Computed values

* Ba3PbF8 [I4/mmm]: G₀W₀@HSE06 smallest direct quasiparticle gap from G0W0 on top of HSE06 9.39 eV, minimum direct gap minus fundamental gap (G0W0 on HSE06) 0.27 eV
* tetragonal Ca1 N1 Ni1 [P42/mmc]: r2SCAN cell volume per atom 15 Å3/atom; vs measured: volume 14.98 Å³/atom (diffraction)
* hexagonal Pt3 Tb1 Zn2(10-11) surface [P63/mmc]: r2SCAN workfunction 4.0 eV
* rhombohedral BiFeO3: HSE06 theoretical bandgap 3.5 eV
* monoclinic Ba1 O9 Te4 [C2/c]: r2SCAN shear modulus G 19 GPa, Young's modulus (Y) 47 GPa
* tetragonal Te4 Ti5 [I4/m]: r2SCAN+rVV10 theoretical bandgap 0.0 eV
* tetragonal Ag1 Ba2 O4 Sc1 [P4/mmm]: AFQMC on cohesion (against r2SCAN) ΔE_coh (AFQMC − DFT) -0.14 eV per atom
* rhombohedral La6 O12 U1 [R-3]: HSE06 cell volume per atom 17 Å3/atom; vs measured: volume 16.62 Å³/atom (diffraction)